According to HSE06 hybrid DFT, RbCuZnS2 in Cmme, #67 has a computed band gap of 3.32 eV.
According to DFT-LDA, CuAg in Pmma, #51 has a V/N of 13.5 Å^3/atom.
At the r2SCAN meta-GGA level, ordered Ga0.5Al0.5P0.625As0.375 in Pmm2, #25 (at 2 GPa) shows a computed band gap of 1.70 eV.
According to BEEF-vdW, Sc2CoCrO6 in R-3 has a V/N of 10.5 Å^3/atom.
At the HSE06 hybrid DFT level, RbAuF4 in P4/mmm (at 10 GPa) shows a computed band gap of 0.00 eV.
At the HSE06 hybrid DFT level, LiOsF6 in R-3, #148 shows a formation energy per atom of -2.21 eV per atom.
According to GGA-PBEsol, RuH3 in Pm-3m, #221 (on the lattice of FeH3) has a bulk elastic modulus of 583 GPa.
According to r2SCAN meta-GGA, Pb3O2Br2 in C2/m has a formation energy per atom of -1.16 eV per atom. In experiments on Pb3O2Br2 (Pnma), the formation enthalpy is -738.06 kJ/mol.
According to HSE06 hybrid DFT, AlB2-type NbB2 in P6/mmm (+1.2% biaxial strain in the (10-10) plane) has an average DOS within approximately ±0.2 eV of the Fermi level of 0.278 states/eV per atom, an average electron speed at the Fermi level of 10.25 10⁵ m/s, an E(ε) − E(0) of 5.588 meV/atom and an average in-plane stress (tensile positive) of 8.299 GPa.
According to PET-MAD-S 1.6 (machine-learned potential), Mg2Ge2NSb3 in C2, #5 has a V/N of 24.6 Å^3/atom.
At the rVV10 level, r-BN (at 3 GPa) shows a V/N of 8.5 Å^3/atom. In experiments on BN (F-43m) at ambient pressure, the volume is 5.91 Å³/atom (diffraction).
According to HISS, Hf3VRh4 in I4/mmm, #139 (on the lattice of Nb3VRh4) has a magnetization M of 0.38 μB per atom.
According to AM05, BaReF6 in R-3m, #166 has a maximum local spin moment of 1.413 Bohr magnetons.
At the HSE06 hybrid DFT level, TiSnPtS6 in P3m1, #156 (-1.6% biaxial strain in the (0001) plane) shows a computed band gap of 1.02 eV.
At the PET-MAD-S 1.6 (machine-learned potential) level, Ca2SnO4 in Pbam, #55 (+3% biaxial strain in the (100) plane) shows an E(ε) − E(0) of 17.49 meV/atom and an average in-plane stress (tensile positive) of 6.893 GPa.
According to GFN1-xTB (tight binding), Ge in P43212, #96 (-0.5% biaxial strain in the (001) plane) has an orientationally averaged effective hole mass (harmonic average) of 0.202 m_e, an E(ε) − E(0) of 0.498 meV/atom and an average in-plane stress (tensile positive) of -0.723 GPa. Measurements on unstrained Ge (Fd-3m) find a hole mass of 0.37 m_e (mean value).
According to GGA-PBEsol, CoAg4Cu5 in P3m1, #156 has a V/N of 13.6 Å^3/atom.
According to r2SCAN meta-GGA, Rb2PbSe2 in Ibam, #72 has a computed minimum direct band gap of 1.853 eV.
According to GGA-PBEsol, Cu3CS4 in I-42m, #121 (+0.5% uniaxial strain along [001]) has a V/N of 15.0 Å^3/atom.
At the HSE06 hybrid DFT level, ordered Hf0.5Zr0.5CuGa in P-6m2, #187 (P-6m2 order with 25% unlike pairs) shows an average DOS within approximately ±0.4 eV of the Fermi level of 0.363 states/eV per atom.
At the GGA-PBEsol level, NaSr3Pd in I4mm, #107 shows a formation energy per atom of -0.18 eV per atom.
At the MACE-MPA-0 (machine-learned potential) level, MgBeMn2Te4 in R3m, #160 (remark: not the ground state) shows an elastic tensor component C44 of 12.12 GPa, a polycrystalline Poisson's ratio ν (Hill average) of 0.335, an isotropic aggregate VP of 3.657 km s⁻¹, a speed of sound (shear waves, polycrystal) of 1.823 km s⁻¹ and a Debye characteristic temperature from elastic data of 194.3 K.
According to HSE06 hybrid DFT, orthorhombic BaSi2 (at 4 GPa) has a computed band gap of 1.16 eV. In experiments on BaSi2 (Pnma) at ambient pressure, the band gap is 1.3 eV.
At the r2SCAN+rVV10 level, B2 CoGa shows a V/N of 11.4 Å^3/atom. When CoGa (Pm-3m) is measured, the volume is 11.92 Å³/atom (diffraction).
At the r2SCAN+D3(BJ) level, InN shows a V/N of 15.4 Å^3/atom. Measurements on it find a volume of 15.39 Å³/atom (diffraction).
According to GGA-PBEsol, Ba2IrN6 in Fm-3m, #225 (on the lattice of Ba2IrO6) has an average DOS within approximately ±0.2 eV of the Fermi level of 1.111 states/eV per atom.
At the HSE12 level, Y2HgAl in P4/mmm, #123 (on the lattice of Y2ZnAl) shows an average DOS within approximately ±0.2 eV of the Fermi level of 0.266 states/eV per atom and an average electron speed at the Fermi level of 6.987 10⁵ m/s.
According to TM, C15 NbCr2 in Fd-3m (+2% uniaxial strain along [110], other dimensions held) has an average DOS within approximately ±0.2 eV of the Fermi level of 1.105 states/eV per atom.
At the TASK level, orthorhombic BeSiN2 in Pna21 (-1.5% biaxial strain in the (010) plane, other dimensions held) shows an orientationally averaged effective hole mass (harmonic average) of 0.646 m_e.
At the GGA-PBEsol level, CaCoNiGe2 in I-4m2, #119 (-1% biaxial strain in the (001) plane) shows an out-of-plane strain ε⊥ for the (001) orientation of 1.030 %.
According to GGA-PBEsol, RuPd2NiSi4 in Pm, #6 has a V/N of 13.5 Å^3/atom.
At the vdW-DF2 level, WAlO4 in I41/a, #88 shows a computed band gap of 0.00 eV.